Simulation summary

## V2Mg2CuO8 [P2_1/c, No. 14]
r2SCAN+U results
formation enthalpy: -2.40 eV per atom

## YIn2Sn [P4/mmm], (221) surface
r2SCAN+rVV10 results
workfunction: 3.95 eV

## BiSr3O6 [R-3, No. 148]
DFT (r2SCAN) results
bulk modulus B_0: 84 GPa

## Fe7Mn2 [P-3m1, No. 164]
DFT (r2SCAN) results
ρ: 7.39 g/cm3
decomposition energy (negative if stable): 104 meV per atom
crystal binding energy relative to isolated atoms: 4.24 eV per atom
density of states at the Fermi energy: 0.77 per eV per atom

## ZnBa2GeSi2 [Fmmm, No. 69]
DFT (r2SCAN) results
formation enthalpy: -0.53 eV per atom

## Na2BaSi2O6 [P21]
DFT (r2SCAN) results
shear elastic modulus: 30 GPa
elastic modulus: 79 GPa

## Mn4BaKP4 [Cmmm, No. 65]
DFT (r2SCAN) results
ρ: 4.11 g/cm3
decomposition energy (negative if stable): 0 meV per atom
crystal binding energy relative to isolated atoms: 3.80 eV per atom
density of states at the Fermi energy: 0.41 per eV per atom

## Ni7Sr3N4 [Immm, No. 71]
PBEsol+DMFT at 600 K with a fixed double counting, paramagnetic results
charge gap of the paramagnetic DMFT solution: 0.0 eV
DMFT mass renormalization: 2.02
γ_DMFT per f.u.: 76.9 mJ/(mol K²)
largest DMFT instantaneous on-site magnetic moment (z component): 1.08 μB
largest long-lived local moment along one axis in paramagnetic DMFT: 0.45 μB

## TaNbTc2 [Fm-3m]
DFT (r2SCAN) results
bulk modulus B_0: 262 GPa

## SiP [C2/m, No. 12]
r2SCAN+rVV10 results
calculated VBM–CBM gap: 1.17 eV
experiment: SiP (Cmc21): band gap = 1.71 eV

## Sn2Ti6N [P-3m1, No. 164]
DFT (r2SCAN) results
formation enthalpy: -0.77 eV per atom

## Li3Sc5Se8 [R-3m]
r2SCAN+rVV10 results
ρ: 4.55 g/cm3
decomposition energy (negative if stable): -5 meV per atom
crystal binding energy relative to isolated atoms: 4.83 eV per atom
density of states at the Fermi energy: 0.28 per eV per atom

## PS2 [P21]
AMSET (on r2SCAN's bands) results
μ_n in the cell: 29.9 cm2/V·s
hole drift mobility in the PV cell: 22.5 cm2/V·s

## Ga2CoFe5 [R3m, No. 160]
DFT (r2SCAN) results
weight gain in the first step of sulfur uptake: 2.7 %

## Al3Ag2Ba [P6/mmm, No. 191]
DFT (r2SCAN) results
cell volume per atom: 21.6 Å³ per atom

## GaSr2PS5 [Pnma, No. 62], spin polarization neglected
r2SCAN+rVV10 results
shear elastic modulus: 21.7 GPa
elastic modulus: 54.5 GPa

## Ba3Cr2MoO9 [P63/mmc]
r2SCAN, at 300 K with vibrations results
vibrationally corrected r²SCAN volume at 300 K: 13.22 Å³ per atom

## RbMgCl3 [P63/mmc]
r2SCAN+U results
net magnetic moment μ: 0.00 μB per atom

## Li2BaSe2 [P-3m1]
hybrid DFT (HSE06) results
calculated E_g^dir: 3.81 eV
calculated band-gap energy (incl. SOC): 3.26 eV

## (001) CdBa2Te3 surface [Pnma, No. 62]
DFT (r2SCAN) results
surface formation energy: 0.32 J/m2

## G-phase Al16Ni7Ti6
r2SCAN+DMFT at 600 K with a fixed double counting, paramagnetic results
charge gap of the paramagnetic DMFT solution: 0.0 eV
DMFT mass renormalization: 1.10
γ_DMFT per f.u.: 25.3 mJ/(mol K²)
largest DMFT instantaneous on-site magnetic moment (z component): 1.63 μB
largest long-lived local moment along one axis in paramagnetic DMFT: 0.10 μB

## Bi2In2La [Cmcm, No. 63]
r2SCAN+rVV10 results
ρ: 8.81 g/cm3
decomposition energy (negative if stable): 25 meV per atom
crystal binding energy relative to isolated atoms: 3.42 eV per atom
density of states at the Fermi energy: 0.40 per eV per atom

## La2O2Te [I4/mmm, No. 139]
G0W0 with the Bethe-Salpeter equation (from r2SCAN) results
remark: estimated for the indirect exciton, with the direct one at 3.68 eV
calculated E_g^opt (G0W0+BSE): 3.09 eV

## TaCo4Be3 [P4/mmm]
DFT (r2SCAN) results
bulk modulus B_0: 222 GPa